Computed values

According to PBE, Ba₂TiSnO₆ in P4/mmm (biaxially strained by -0.8% in the (100) plane) has an energy relative to the unstrained cell of 1.661 meV/atom and a mean in-plane stress, positive in tension of -2.455 GPa.

At the PBEsol level, B20 cobalt monosilicide shows a bulk modulus of 242 GPa. Measurements on it find a bulk modulus of 207 GPa.

At the r2SCAN level, zircon-type thorium orthogermanate ([100] axis strained uniaxially by -3%) shows a volume of 14.1 Å³/atom. When unstrained ThGeO4 (I41/amd) is measured, the volume is 14.24 Å³/atom (diffraction).

At the r2SCAN level, InAgTe₂ in P4̄2₁m (biaxially strained by +4.5% in the (100) plane) shows a lattice constant c of 4.572 Å, a density of 6.597 g/cm³, a mean distance to the nearest neighbour of 2.863 Å, a shortest distance from In to its first shell of neighbours of 3.001 Å, a longest distance from In to its first shell of neighbours of 3.139 Å and a strain normal to the (100) plane of -5.234 %. In experiments on unstrained InAgTe2 (chalcopyrite, I-42d), the density is 6.12 g/cm³ (X-ray).

At the PBE+D3(BJ) level, W4S7Te in P3m1 (+3% uniaxial strain along [11-20]) shows a mean transverse strain of -0.510 %.

According to LDA, MnPd₃ in Pm3̄m has a density of states within about 0.2 eV of the Fermi level of 1.075 states/eV per atom, a mean Fermi velocity of 3.016 10⁵ m/s, a spin polarisation near the Fermi level of 13.49 % and a largest spin moment on one atom of 3.653 μB. Experiment gives MnPd3 (tetragonal, I4/mmm) an ordered moment of 4.1 μB (for Mn, 77 K).

At the PBEsol level, caesium cadmium chloride (CsCdCl₃) in R3̄m shows a formation energy of -1.55 eV/atom. Experimentally, CsCdCl3 (6-layer polytype, P63/mmc) has a formation enthalpy of -873 kJ/mol (powder, 298.1 K, solution calorimetry).

According to PBEsol, zincblende aluminium antimonide has a volume of 29.2 Å³/atom. As measured, it has a volume of 28.86 Å³/atom (diffraction).

According to PBE, YSc₂Al₂N₅ in R3m (at a pressure of 3 GPa) has a volume of 10.8 Å³/atom.

According to SevenNet-l3i5+D3(BJ) (machine-learned potential), Hf₂SnGeO₈ in Immm has a bulk modulus of 206 GPa.

According to PET-MAD-S 1.6 (machine-learned potential), Tl₃NbS₂Se₂ in Fmm2 has a lowest optical phonon at the zone centre (negative if imaginary) of 25.99 cm⁻¹.

According to PBE, ordered Zr₀.₅Ti₀.₅Si in P2₁/m has a lattice constant a of 5.182 Å, a lattice constant b of 3.724 Å, a lattice constant c of 6.812 Å, a density of 4.935 g/cm³, a mean distance to the nearest neighbour of 2.550 Å and a β of the conventional cell of 91.17 °.

According to PBE+U, Sr2TiTaO6 in P4/mmm has a density of states within about 0.2 eV of the Fermi level of 0.211 states/eV per atom.

According to PBE, Zn₃S₂Te in P3m1 (remark: doubtful: the gap is so narrow that the bands may be inverted) has a mean electron effective mass of 0.11 m_e.

According to Stillinger-Weber (force field), ordered Hg₀.₃₇₅Zn₀.₆₂₅Te in P3m1 has a shear modulus (Hill average) of 17.89 GPa, a Young's modulus (Hill average) of 47.84 GPa, an elastic constant C11 of 78.98 GPa, an elastic constant C12 of 38.93 GPa, an elastic constant C13 of 33.48 GPa and an elastic constant C33 of 71.98 GPa.

According to PBE, rocksalt hafnium mononitride (at a pressure of 10 GPa) has an elastic constant C44 of 126.0 GPa, a Poisson's ratio (Hill average) of 0.264, a longitudinal speed of sound in a polycrystal of 6.218 km/s, a transverse speed of sound in a polycrystal of 3.519 km/s and an elastic Debye temperature of 519.8 K. Experimentally, HfN (B1, Fm-3m) at ambient pressure has a Debye temperature of 421 K (calorimetric, computed per mole of metal atoms only, low-temperature specific heat). Experimentally, HfN (Fm-3m) at ambient pressure has a C44 of 150 GPa (295 K, neutron scattering). Experimentally, HfN (cubic, Fm-3m) at ambient pressure has a Poisson's ratio of 0.25.

At the RPBE level, ThCr2Si2-type BaNi₂As₂ (at a pressure of 6 GPa) shows a density of states within about 0.2 eV of the Fermi level of 0.748 states/eV per atom.

According to PBEsol, NbRu₂Pt in Fm3̄m has a volume of 14.9 Å³/atom.

At the rSCAN level, CaF2-type nickel disilicide ([001] axis strained uniaxially by +3%) shows a density of states within about 0.2 eV of the Fermi level of 0.271 states/eV per atom and a mean Fermi velocity of 7.157 10⁵ m/s.

According to LDA+U, TeCrO6 in Pm (on the lattice of WCrO6) has a theoretical smallest direct gap of 0.987 eV.

At the r2SCAN level, Ta4V2C3N3 in P-62m (remark: doubtful: it includes the strain energy of another functional's geometry) shows a formation energy of -0.78 eV/atom.

At the PBEsol level, Fe₂Pt₃Ni₃ in P4mm (biaxially strained by -1% in the (001) plane) shows a strain normal to the (001) plane of 1.276 %.

According to PBE, ZrPtAs₂Cl₂ in P2/m has a volume of 22.8 Å³/atom.

At the PET-OMat-S (machine-learned potential) level, Mg₂ZnN₂ in I4/mmm shows a shear modulus (Hill average) of 59.46 GPa, a Young's modulus (Hill average) of 150.6 GPa, an elastic constant C11 of 238.6 GPa, an elastic constant C12 of -0.15 GPa, an elastic constant C13 of 45.86 GPa and an elastic constant C33 of 334.8 GPa.

At the LDA level, a two-dimensional crystal of BiSbTe₃ (isotropic in-plane strain of +0.8%) shows an energy relative to the unstrained cell of 0.878 meV/atom and a mean in-plane stress, positive in tension of 0.613 N/m.

According to r2SCAN, WZ indium(III) arsenide (+1% biaxial (0001) strain at constant perpendicular cell length) has an energy relative to the unstrained cell of 2.278 meV/atom and a mean in-plane stress, positive in tension of 1.345 GPa.

According to r2SCAN, BaSnN3 in Pm-3m (at 6 GPa) (remark: without LO-TO splitting) has a highest zone-center phonon frequency of 707 cm-1.

According to PBE, Sn₂Ge₂STe₃ in Cm (biaxially strained by -1% in the (010) plane) has a volume of 28.3 Å³/atom.

According to PBEsol, InAl3N4 in P3m1 (+2% biaxial strain in the (0001) plane) has a hole mass (harmonic mean over directions) of 0.816 m_e, an energy relative to the unstrained cell of 10.02 meV/atom and a mean in-plane stress, positive in tension of 6.799 GPa.

According to MACE-MPA-0 (machine-learned potential), ordered Sc₀.₇₅In₀.₂₅N in Pm3̄m (at a pressure of 10 GPa) has a lowest optical phonon at the zone centre (negative if imaginary) of 169.0 cm⁻¹.

At the rev-vdW-DF2 level, 1T-platinum(IV) selenide in P3̄m1 (remark: without LO-TO splitting) shows a highest zone-center phonon frequency of 217 cm-1.

According to PBEsol, a two-dimensional crystal of Bi₃SbTe₆ (+2% uniaxial strain along the shortest lattice vector) has an energy relative to the unstrained cell of 1.983 meV/atom and a uniaxial stress, positive in tension of 1.032 N/m.